Calculated properties

## HfPtS4 (P2/m)
GW (G0W0 from PBE) results
calculated bandgap: 1.3 eV

## Ir (Im-3m)
vdW-DF results
volume: 16 Å³/atom
expt.: Ir (Fm-3m): volume = 14.15 Å³/atom (diffraction)

## CsSn2Cl5 (I4/mcm), +1% biaxial strain in the (001) plane
PET-OMat-S (machine-learned potential) results
energy relative to the unstrained structure: 0.464 meV per atom
⟨σ$_{∥}$⟩ (tension positive): 0.220 GPa

## titanium vanadium oxide (TiV$_{3}$O$_{8}$) (P2/m), at 15 GPa
DFT (LDA) results
net magnetic moment μ: 0.2 μB per atom

## lithium zinc nitride (LiZnN) (P2$_{1}$/c)
DFT (PBEsol) results
avg. NN distance at the Zn site (3 neighbors): 1.977 Å

## ordered Sn$_{0.5}$Si$_{0.5}$O$_{2}$ (Imm2)
DFT (PBEsol) results
remark: doubtful
hole conductivity effective mass (directional harmonic mean): 3.164 mₑ

## CuGaSSe (Cc)
PBE+D3 results
remark: doubtful: it includes the strain energy of another functional's geometry
ΔE$_{f}$: -0.6 eV atom⁻¹

## strontium oxide (SrO$_{2}$) (I4/mmm), at 4 GPa
DFT (PBEsol) results
bulk elastic modulus: 106 GPa

## ZrMo2ReS8 (P3m1), -1.2% biaxial strain in the (0001) plane
PBE+D3(BJ) results
energy relative to the unstrained structure: 4.444 meV per atom
⟨σ$_{∥}$⟩ (tension positive): -2.704 GPa

## As1 Mn2 P1 S6, two-dimensional crystal, +3% biaxial strain in its plane
DFT (LDA) results
net magnetic moment μ: 0.8 μB per atom

## L12 LaPb$_{3}$ (Pm$\bar{3}$m)
rSCAN results
density of states within about 0.2 eV of the Fermi energy: 0.649 states/eV per atom

## TiSi6C7 (R3m), +1.5% biaxial strain in the (0001) plane, other dimensions held
DFT (PBEsol) results
calculated lowest direct band-gap energy E$_{dir}$: 1.453 eV

## barium titanium oxide (BaTiO$_{3}$) (Pm$\bar{3}$m), on the lattice of BaSnO3
HSEsol results
calculated lowest direct band-gap energy E$_{dir}$: 2.983 eV
expt.: unstrained BaTiO3 (Pm-3m): band gap = 3.41 eV (thermal gap from high-temperature equilibrium conductivity (above 600 C), conductivity minimum vs PO2)

## rock-salt LiCl (Fm-3m), at 3 GPa
revPBE+D3(BJ) results
hole conductivity effective mass (directional harmonic mean): 1.211 mₑ

## yttrium scandium gallium nitride (YSc$_{2}$GaN$_{4}$) (C2/m), -2.4% uniaxial strain along [001]
DFT (PBEsol) results
remark: doubtful: the gap is so narrow that the bands may be inverted
hole conductivity effective mass (directional harmonic mean): 0.225 mₑ

## indium aluminum oxide (InAlO$_{3}$) (I4/mcm)
SevenNet-0+D3(BJ) (machine-learned potential) results
remark: without LO-TO splitting
maximum zone-center phonon frequency (no LO-TO splitting): 888 cm⁻¹